DFT results

| formula | symmetry | system | theory | remark | result | experimental value |
|---|---|---|---|---|---|---|
| ordered Cd0.375Zn0.625S0.625Se0.375 | P1, no. 1 | - | HSE12s | - | calculated largest gap near EF 2.364 eV; calculated HOMO-LUMO gap 2.364 eV | - |
| Mg4RhAg | P4/mmm, no. 123 | - | r²SCAN | - | density of states within about 0.4 eV of the Fermi energy 0.275 states/eV per atom | - |
| ordered ScNbFeSi1.5Ge0.5 | Cm, no. 8 | - | MACE-MPA-0 (machine-learned potential) | - | E_f -0.6 eV atom⁻¹ | - |
| Ca4RhAg3 | R-3m | (10-10) surface, 7.3 Å film | HSE06 | doubtful | density of states within about 0.2 eV of the Fermi energy 0.323 states/eV per atom | - |
| Ti2Ge | I4/mcm, no. 140 | - | r²SCAN | - | average volume per atom 16 Å3/atom | - |
| Pt5Se9Te | P1 | Fe substituting for Pt (site 5 of 5), 1 in 10 | HSE06 | doubtful: it includes the strain energy of another functional's geometry | energy of substitution 1.1 eV | - |
| ScCoZn | P31m | neutral Co-on-Zn antisite, 27-atom cell, from the pure elements | SevenNet-0 (machine-learned potential) | doubtful: it relaxed to a cell whose proportions differ from the given one's by over 8% | formation enthalpy 0.3 eV | - |
| La4CuZn (110) surface | P4/mmm, no. 123 | d_slab = 7.9 Å | WC | doubtful: it includes the strain energy of another functional's geometry | surface formation energy 1.0 J/m^2 | - |
| AuPS2 | Pm, no. 6 | freestanding sheet, layer count 3 | HSEsol | doubtful | electron affinity 3.7 eV | - |
| TiTaW2 | F-43m, no. 216 | neutral W monovacancy (V_W) (next to 4 Ti and 4 W), 32-atom host supercell | BEEF-vdW | - | density of states within about 0.4 eV of the Fermi energy 1.131 states/eV per atom | - |
| Fe2GaSi | P4/mmm, no. 123 | substitutional Co impurity at the Fe site (Co_Fe), 1 in every 16 substituted | PBEsol | - | density of states within about 0.4 eV of the Fermi energy 0.790 states/eV per atom; maximum site-projected spin moment 0.000 Bohr magnetons | - |
| yttrium disulfide (YS2) | P21/c, no. 14 | (001) slab, d_slab = 15.4 Å | r²SCAN | - | surface formation energy 0.8 J/m^2 | - |
| ordered ZnS0.25Se0.5Te0.25 | Amm2, no. 38 | substitutional Hg impurity at the Zn site (Hg_Zn) (next to 2 Se and 2 Te), 1 in every 16 substituted | HSE06 | - | calculated largest gap near EF 1.379 eV; calculated HOMO-LUMO gap 1.379 eV | - |
| Ag9Cu3Sn4 | Pm, no. 6 | neutral Ag monovacancy (V_Ag) (site 2 of 9), 32-atom cell, μi = μi(pure element) | HSE06 | doubtful: it includes the strain energy of another functional's geometry | formation enthalpy 0.5 eV | - |
| PbCdSe2 (10-10) surface | P63mc, no. 186 | d_slab = 7.3 Å | rSCAN | - | VBM depth below vacuum 5.6 eV | - |
| Sc2PdAg | Fm-3m, no. 225 | - | PBEsol | - | incompressibility 108 GPa | - |
| Ba2Pd4AuSb3 | P-4m2 | neutral Pd vacancy (site 1 of 3), 30-atom cell | PBEsol | - | average outward displacement of the defect's nearest neighbors -0.003 angstrom; maximum displacement of a host atom from its unrelaxed position 0.156 angstrom | - |
| Ru2CuO6 | P42/mnm, no. 136 | - | r2SCAN+D3(BJ) | - | density of states within about 0.4 eV of the Fermi energy 0.567 states/eV per atom | - |
| GaAl6P6As | R3m, no. 160 | - | MS1 | - | calculated largest gap near EF 1.837 eV; calculated HOMO-LUMO gap 1.837 eV | - |
| La2PdIn2 (010) surface | C2/m, no. 12 | d_slab = 4.0 Å | r²SCAN | - | calculated band gap Eg 0.0 eV | - |
| Pd3In7 | Im-3m | Sn substituting for In (4-fold site), 1 in 28 | AM05 | - | density of states within about 0.4 eV of the Fermi energy 0.230 states/eV per atom | - |
| MnPtNi2 | P4/mmm, no. 123 | - | PBEsol | - | density of states within about 0.4 eV of the Fermi energy 1.108 states/eV per atom; spin polarization near EF 20.62 %; maximum site-projected spin moment 3.279 Bohr magnetons | - |
| Zr2MoGe2 | P4/mbm | (100) surface, 6.8 Å film | PBEsol | - | surface formation energy 2.4 J/m^2 | - |
| NaRhS2 (10-10) surface | P-3m1, no. 164 | d_slab = 9.3 Å | PBEsol+DMFT | - | calculated band gap Eg 0.5 eV | - |
| ordered HfS1.5Te0.5 | C2/m, no. 12 | freestanding sheet, layer count 2 | HSE06+D3 | - | electron affinity 4.8 eV | - |
| In2SeS | - | neutral Se vacancy in a sheet, 32-atom cell | r2SCAN+D3(BJ)-ATM | doubtful | VBM depth below vacuum 5.9 eV | - |
| Ge5Si2 | Imma, no. 74 | neutral Ge monovacancy (V_Ge) (site 1 of 3), 28-atom host supercell | HSE06 | - | calculated HOMO-LUMO gap 0.000 eV | - |
| indium bismuthide (InBi) | P4/nmm, no. 129 | - | HSE06 | - | density of states within about 0.4 eV of the Fermi energy 0.252 states/eV per atom | - |
| RbCdGeAs2 | P-1, no. 2 | - | r²SCAN | - | average volume per atom 28 Å3/atom | volume 27.30 Å³/atom (173 K, diffraction) |
| TiNi2Si2 | P4/nmm, no. 129 | - | MACE-MPA-0 (machine-learned potential) | - | wavenumber of the lowest-lying optical phonon at the Brillouin zone centre (negative if imaginary) 87.04 cm^-1 | - |
| alpha-tin monoxide | - | substitutional Tl impurity at the Sn site (Tl_Sn), dopant: Tl, 12.5% | r2SCAN+rVV10 | - | density of states within about 0.4 eV of the Fermi energy 0.101 states/eV per atom | - |
| MgAl2TiO6 | R3, no. 146 | - | HSE06 | - | calculated largest gap near EF 5.316 eV; calculated HOMO-LUMO gap 5.316 eV | - |